Calculated properties

CNTi<sub>2</sub>V<sub>2</sub> in Pm / MACE-MPA-0 (machine-learned potential) (remark: without LO-TO splitting) / top zone-centre optical mode 619 cm^-1
Hf<sub>2</sub>Se<sub>6</sub>Zr, sheet, +1.5% biaxial strain in its plane / PBEsol / directionally averaged hole effective mass (harmonic mean) 0.170 mₑ / E<sub>strained</sub> − E<sub>unstrained</sub> 4.469 meV per atom / average in-plane stress σ<sub>2D</sub> (+ tensile, − compressive) 1.198 N/m
Cr2V4O13 in Fmmm / PBE+U / cell volume per atom 12 Å³ per atom [experiment: Cr2V4O13 (P21/c): volume 14.33 Å³/atom (298 K, diffraction)]
hexagonal CdTe in P6<sub>3</sub>mc, +1% uniaxial strain along [1-100], other dimensions held / bond-order (force field) / E<sub>strained</sub> − E<sub>unstrained</sub> 0.627 meV per atom / σ (uniaxial, tension positive) 0.588 GPa
GeIr<sub>3</sub>Pd<sub>3</sub>Si<sub>2</sub> in P-6 / PBEsol / ΔH<sub>f</sub> -0.5 eV/atom
Ge<sub>4</sub>Si<sub>6</sub>W<sub>5</sub> in Cm / r²SCAN / DOS within ~0.4 eV of E<sub>F</sub> 0.138 states/eV per atom
GaAl3N4 in Cm, -1% biaxial strain in the (001) plane / PBEsol / directionally averaged hole effective mass (harmonic mean) 0.664 mₑ / E<sub>strained</sub> − E<sub>unstrained</sub> 2.686 meV per atom / mean in-plane normal stress in the tension-positive convention -3.951 GPa
AlAs<sub>2</sub>B in P-3m1 / PBEsol / DOS within ~0.2 eV of E<sub>F</sub> 0.337 states/eV per atom
KLaO<sub>6</sub>Ti<sub>2</sub> in Fm-3m / PBEsol / calculated E<sub>g</sub> 1.8 eV
InN<sub>6</sub>Sc<sub>2</sub>Y<sub>3</sub> in P2/m, +1.5% uniaxial strain along [100] / PBE / cell volume per atom 14 Å³ per atom
Al<sub>2</sub>O<sub>6</sub>PbSn in P4/mmm / MACE-MPA-0 (machine-learned potential) / ΔH<sub>f</sub> -0.8 eV/atom
Cl<sub>8</sub>ScTa in P2 / PBE+D3(BJ) (remark: doubtful) / directionally averaged hole effective mass (harmonic mean) 2.159 mₑ